DFT results

With r2SCAN meta-GGA, we obtain for hexagonal La-Mg-Ag compound La$_{3}$Mg$_{4}$Ag$_{2}$ [P$\bar{6}$2m, #189] a volume of 27.3 Å³ per atom.

With r2SCAN meta-GGA, we obtain for tetragonal Co-Zn-Al compound CoZnAl$_{2}$ [P4$_{2}$nm, #102] a density of 4.90 g/cm³, an energy above competing phases of 137 meV/atom, a cohesive energy of 3.54 eV/atom and a states at Fermi level of 0.12 per eV per atom.

When FeLuO3 (Pnma) is measured, the saturation magnetisation is 0.0119 T (orthoferrite, weak net moment of canted antiferromagnet). When FeLuO3 (P63cm) is measured, the ordered moment is 2.84 μB (for Fe, 6 K, neutron diffraction). Calculations on o-FeLuO$_{3}$ with r²SCANh yield a largest atomic moment of 3.93 μB, a magnetisation of 0.00 T and a lead of parallel spins over the best other order of -210 meV per magnetic atom.

Calculations on monoclinic sodium molybdenum oxide (NaMo$_{3}$O$_{6}$) [P2$_{1}$/m, #11] with r²SCAN+rVV10 yield a shear modulus of 55 GPa and a Young's modulus of 137 GPa.

With r2SCAN meta-GGA, we obtain for NaFe2O2N [P21] a computed least direct gap of 1.49 eV.

Calculations on monoclinic GdI$_{2}$Cl [C2/m, #12] with r²SCAN+rVV10 yield a computed band gap of 2.55 eV.

With r2SCAN meta-GGA, we obtain for hexagonal sodium strontium antimonide (NaSrSb) [P6$_{3}$/mmc, #194] a density of 4.11 g/cm³ and a cohesive energy of 2.77 eV/atom.

With DD-r²SCANH with spin-orbit coupling, we obtain for triclinic Sr$_{2}$Ga$_{2}$B$_{4}$O$_{11}$ [P$\bar{1}$, #2] a computed band gap of 8.01 eV.

With r2SCAN meta-GGA, we obtain for rhombohedral Cs-Rb-Hg-In compound CsRbHg$_{3}$In [R3m, #160] a density of 7.61 g/cm³, an energy above competing phases of 71 meV/atom, a cohesive energy of 1.09 eV/atom and a states at Fermi level of 0.53 per eV per atom.

Calculations on BaNiO2 [Fdd2] with r2SCAN meta-GGA yield a net magnetic moment of 0.00 μB per atom.

With r²SCAN+rVV10, we obtain for tetragonal Mn$_{2}$SbI [P4mm, #99] a spin polarisation of a current along its best direction of 0.0 %, a largest altermagnetic splitting of 0.00 eV, a mean altermagnetic splitting of 0.000 eV and a lead of the best altermagnetic order over the best other of -0.5 meV per magnetic atom.

Calculations on monoclinic Si$_{2}$O$_{3}$(OH)$_{2}$·2H$_{2}$O [Cc, #9] with r2SCAN meta-GGA yield an electronic permittivity by r2SCAN of 1.98.

Calculations on Li2SrSnTe4 [I-42m] with HSE06 hybrid DFT yield a computed band gap of 1.15 eV.

Calculations on SnZr$_{2}$C MAX phase [P6$_{3}$/mmc, #194] with r2SCAN meta-GGA yield a volume of 18.1 Å³ per atom.

With r2SCAN meta-GGA, we obtain for tetragonal bismuth titanium oxide (Bi$_{4}$Ti$_{3}$O$_{12}$) [I4/mmm, #139] a formation energy of -2.23 eV per atom.

With r2SCAN meta-GGA, we obtain for ZrPtSn [F-43m] a volume of 21.6 Å³ per atom.

Calculations on hexagonal Gd$_{2}$O$_{2}$S [P$\bar{3}$m1, #164] with GGA-PBE yield a shear modulus of 59 GPa and a Young's modulus of 151 GPa.

Calculations on tetragonal thallium mercury telluride (Tl$_{2}$HgTe$_{4}$) [I$\bar{4}$2d, #122] with HSE06 hybrid DFT yield a computed least direct gap of 1.17 eV.

With r2SCAN meta-GGA, we obtain for tetragonal rubidium mercury fluoride (Rb$_{2}$HgF$_{4}$) [I4/mmm, #139] a volume of 20.6 Å³ per atom.

With r²SCAN+rVV10, we obtain for Cu13Ti5Se16 [I-4] a computed band gap of 0.75 eV.

With r²SCAN+rVV10, we obtain for rhombohedral potassium niobium chloride (KNbCl$_{6}$) [R3, #146] a net magnetic moment of 0.00 μB per atom.

With GGA-PBE, we obtain for orthorhombic thallium gold selenide (TlAuSe) [Cmcm, #63] a density of 8.46 g/cm³, an energy above competing phases of 17 meV/atom and a cohesive energy of 2.82 eV/atom.

Calculations on tetragonal CoCu$_{2}$GeS$_{4}$ [I$\bar{4}$2m, #121] with GGA-PBE yield a shear modulus of 35 GPa and a Young's modulus of 91 GPa.

Calculations on monoclinic Mo$_{3}$HSI$_{3}$ [C2/m, #12] with HSE06 hybrid DFT yield a computed band gap of 2.00 eV.